Calculated properties

TM run on TaAu2Cu, thin film exposing the (110) face, thickness of about 8 Å, with substitution of the outermost Au by Ag finished: average DOS within approximately ±0.2 eV of the Fermi level = 0.715 states/eV per atom
r²SCAN+SOC run on Th2Pd2In in P4/mbm, No. 127, Ga substituting for In, 1 out of 6 finished: average DOS within approximately ±0.4 eV of the Fermi level = 0.645 states/eV per atom
HSE06 run on MoSeTe in P6_3mc, No. 186, 2D slab, 2 ML (remark: doubtful) finished: ionization energy = 5.91 eV
r²SCAN+D3(BJ) run on Zn4SbP3I4 in Cm, No. 8 (remark: doubtful: it includes the strain energy of another functional's geometry) finished: ΔE_f = -0.51 eV per atom
LDA run on AuAsO4 in I-4, No. 82, (100) face, 12.1 Å thick film finished: calculated band gap = 1.64 eV
r2SCAN run on Sr2Ti2Sb2OF2 in I4/mmm, Sn substituting for Sb, 1 in 8 finished: lattice parameter a = 4.086 angstrom, unit-cell parameter c = 21.26 angstrom, average distance from the impurity site to the 4 nearest atoms = 2.889 angstrom, relative change in volume per atom = 0.283 %
sX-LDA run on Zn7S3Se4 in R3m, No. 160 finished: calculated largest E_g near the Fermi energy = 2.314 eV, calculated E_gap (HOMO-LUMO) = 2.314 eV
rev-vdW-DF2 run on ZrNi2Ge3 in I4/mmm, No. 139 finished: average DOS within approximately ±0.4 eV of the Fermi level = 0.419 states/eV per atom
PBEsol run on Hf4Ru7Ge6 in Im-3m, No. 229, Nb substituting for Hf, 1 out of 8 finished: average DOS within approximately ±0.4 eV of the Fermi level = 0.565 states/eV per atom
PET-MAD-S 1.6 (machine-learned potential) run on AgSbS in Pnma, No. 62 finished: ΔE_f = -0.14 eV per atom
HSE06 run on Cd2SSe in I-42d, No. 122, (110) face, 6.3 Å thick film finished: ionization energy = 6.29 eV
PBEsol run on SrSi6 in Cmcm, No. 63 finished: average DOS within approximately ±0.4 eV of the Fermi level = 0.282 states/eV per atom
r²SCAN+rVV10 run on CoPtCuAl5 in P4mm, No. 99, (110) face, 8.0 Å thick film finished: workfunction = 4.77 eV
HSE06 run on K2NaBi in P6_3/mmc, No. 194 finished: calculated largest E_g near the Fermi energy = 0.443 eV, calculated E_gap (HOMO-LUMO) = 0.443 eV
HSE06 run on GaAlBP3 in P3m1, No. 156, neutral B antisite on the Ga site, 54-atom host supercell finished: mean outward NN displacement Δr around the defect = -0.277 angstrom, greatest distance moved by any host atom = 0.292 angstrom
PBEsol run on Bi3GaO6 in P21/c, N substituting for O (site 2 of 3), 1 in 24 finished: ΔE_sub = 4.29 eV
TM run on NbVP in P31m, No. 157, neutral Nb antisite on the vanadium site, 27-atom supercell, referenced to the pure elements (remark: doubtful: it includes the strain energy of another functional's geometry) finished: formation energy E_f = 0.56 eV
PET-OMAD-S (machine-learned potential) run on La2Cu2P3 in P-1, No. 2, Sb substituting for P (8-fold site), 1 out of 12 finished: ΔE_sub = 1.00 eV
rVV10 run on Bi4As2S3 in P-3m1, No. 164, neutral S-site vacancy (3-fold site), 36-atom supercell, referenced to the pure elements finished: formation energy E_f = 1.58 eV
HSEsol run on Y2CI2 in R-3m, sheet, 2 layers finished: conduction band minimum below the vacuum level = 4.53 eV
r²SCAN+SOC run on Ba9In4 in I4/m, No. 87 (remark: doubtful: it includes the strain energy of another functional's geometry) finished: ΔE_f = -0.40 eV per atom
r²SCAN+rVV10 run on Fe3Al2Si3 in P-1, No. 2, Sn substituting for Si (6-fold site), 1 out of 12 (remark: doubtful: it includes the strain energy of another functional's geometry) finished: ΔE_sub = 1.61 eV
SevenNet-0 (machine-learned potential) run on Cu2SnP2 in P-3m1, No. 164, (11-20) face, 5.7 Å thick film finished: surface energy γ = 0.59 J/m2
r²SCAN+D4 run on GaBNP in P3m1, No. 156, (11-20) face, 9.5 Å thick film finished: conduction band minimum below the vacuum level = 3.76 eV
PBEsol run on MnCoGe in P31m, No. 157 finished: average DOS within approximately ±0.4 eV of the Fermi level = 0.675 states/eV per atom, spin polarization near the Fermi level = -29.11 %, highest spin magnetic moment among all atomic sites = 3.130 μB [measured: MnCoGe (hexagonal Ni2In-type, P63/mmc): ordered moment = 2.4 μB (for Mn, NMR)]
r²SCAN+SOC run on Hf4RhAu in P4/mmm, No. 123, Ti substituting for Hf (13-fold site), 1 out of 16 finished: average DOS within approximately ±0.4 eV of the Fermi level = 0.557 states/eV per atom
MACE-MPA-0 (machine-learned potential) run on Fe4NiAl5 in P4/mmm, No. 123 finished: bulk modulus B = 153 GPa
optB88-vdW run on molybdenum, substitutional Ti atom, 1 out of 32 finished: average DOS within approximately ±0.4 eV of the Fermi level = 0.646 states/eV per atom
HSE06 run on CmO2 in Fm-3m, No. 225, In substituting for Cm, 1 out of 8 finished: M_tot per cell = 41 μB, highest spin magnetic moment among all atomic sites = 5.797 μB
HSE06 run on ilmenite-type LiNbO3 in R-3, La substituting for Nb, 1 in 8 finished: calculated largest E_g near the Fermi energy = 5.113 eV, calculated E_gap (HOMO-LUMO) = 5.113 eV [measured: undoped LiNbO3 (R3c): band gap = 4.0 eV (approximate)]
PBEsol run on MgV2ZrO6 in R3, neutral F interstitial, 40-atom cell, from the pure elements finished: formation energy E_f = -2.25 eV
r²SCAN+D3(BJ) run on V5Ga3 in I-4m2, neutral V vacancy (next to 6 Ga and 6 V), 32-atom cell finished: average DOS within approximately ±0.4 eV of the Fermi level = 0.684 states/eV per atom